First-principles data

We ran revPBE0 on CrGe2F6 [P-1] and found that its net magnetic moment is 0.44 μB per atom.
We ran MACE-MPA-0 (machine-learned potential) on SrSnSe2 [Pmc2_1, no. 26] and found that its lowest optical phonon at the zone centre (negative if imaginary) is 27.03 cm⁻¹.
We ran SevenNet-l3i5 (machine-learned potential) on YCl3 [Pmmn] and found that its volume is 33.4 Å³ per atom. When YCl3 (C2/m) is measured, the volume is 31.05 Å³/atom (diffraction).
We ran HSE06 on CoSn2Si2 [C2/m, no. 12] and found that its calculated band gap is 0.00 eV.
We ran HSE06 on CdZn5O6 [P3m1, no. 156] (on the lattice of CuZn5O6) and found that its calculated band gap is 1.66 eV.
When WNi7 [Fm-3m, no. 225] (+2.4% uniaxial strain along [111], other dimensions held) is calculated with LDA (remark: doubtful), the largest spin moment on one atom is 0.000 μB.
When TaZnIn2 [P4/mmm, no. 123] is calculated with MACE-MPA-0 (machine-learned potential), the formation energy is 0.22 eV per atom.
When Mn2InTaO6 [R3, no. 146] is calculated with HSE06, the formation energy is -2.23 eV per atom.
When C2H2N6O4 [P2_1/c, no. 14] (at 2 GPa) is calculated with rVV10 (remark: without LO-TO splitting), the highest zone-center phonon frequency is 3114 cm⁻¹.
When GeSi8C [R3m, no. 160] (on the lattice of SnSi8C) is calculated with HSE06, the calculated band gap is 0.00 eV.
We ran DD-RSH-CAM on C2F6Hg2O6S2 [P-1, no. 2] (at 3 GPa) and found that its calculated band gap is 6.51 eV.
We ran PBEsol on La2CoIr3B4C2 [P42/nnm] and found that its volume is 12.5 Å³ per atom.
When La2Ni2O5 [C2/c, no. 15] (at 4 GPa) is calculated with HSE06, the largest spin moment on one atom is 1.684 μB.
We ran PBEsol on KHgCl3 [Pm-3m, no. 221] and found that its lowest optical phonon at the zone centre (negative if imaginary) is -44.50 cm⁻¹.
When Fe3Sn [P63/mmc] (-0.5% uniaxial strain along [1-100]) is calculated with PBEsol, the net magnetic moment is 1.64 μB per atom. Experiment gives Fe3Sn (P63/mmc) a net moment of 1.7 μB/atom (at 2 K, by SQUID magnetometry, on a single crystal).
We ran PET-OMAD-S (machine-learned potential) on Pd10CdGaAs2 [Pmmm, no. 47] and found that its formation energy is -0.45 eV per atom.
When MoBr4 [C2/m, no. 12] (-0.8% uniaxial strain along [001]) is calculated with HSE06, the calculated band gap is 0.00 eV.
We ran HSE06 on half-Heusler DyAuPb and found that its calculated band gap is 0.00 eV.
We ran rVV10 on HfNbSe3Te [P3m1, no. 156] and found that its bulk modulus is 37 GPa.
We ran SCAN+rVV10 on Sn [P4_32_12, no. 96] and found that its volume is 30.3 Å³ per atom. Experimentally, Sn (I41/amd) has a volume of 27.06 Å³/atom (298 K, diffraction).
When V3Pt5 [P4/mmm, no. 123] is calculated with PET-OMat-S (machine-learned potential) (remark: without LO-TO splitting), the highest zone-center phonon frequency is 287 cm⁻¹.
When Sr2W2N5 [C2/m, no. 12] is calculated with MS-PBEl, the calculated band gap is 0.00 eV.
When SrZrIrAl [F-43m] is calculated with WC, the bulk modulus is 114 GPa.
When ZrPdAuPb [F-43m, no. 216] is calculated with PBEsol, the formation energy is -0.40 eV per atom.
When IrRhSi2 [P21/m] (-1% biaxial strain in the (010) plane) is calculated with OFR2, the energy relative to the unstrained cell is 2.720 meV/atom and the mean in-plane stress, positive in tension is -2.892 GPa.
When CoCu2Al4 [C2/m] is calculated with MACE-MPA-0 (machine-learned potential), the volume is 13.5 Å³ per atom.
We ran vdW-DF-cx on MoPt3 [P6_3/mmc, no. 194] (on the lattice of MoNi3) and found that its density of states within about 0.2 eV of the Fermi level is 0.631 states/eV per atom.
When GdTaO4 [I41/a] is calculated with PBEsol, the net magnetic moment is 1.17 μB per atom. When GdTaO4 (C2/c) is measured, the saturation moment per atom is 1.147 μB (powder, saturating magnetisation at 2 K and 9 T).
When RbPbI3 [R-3c, no. 167] is calculated with DD-RSH-CAM, the calculated smallest direct gap is 2.885 eV.
We ran r2SCAN on Mn3Co2IrSi6 [C2/m, no. 12] and found that its bulk modulus is 256 GPa.
We ran PBEsol on ScTiCu [Cmmm, no. 65] (remark: doubtful) and found that its net magnetic moment is 0.06 μB per atom.
We ran r2SCAN on Ba3BiAs4 [Immm] and found that its longest distance from As to its first shell of neighbours is 2.448 Å.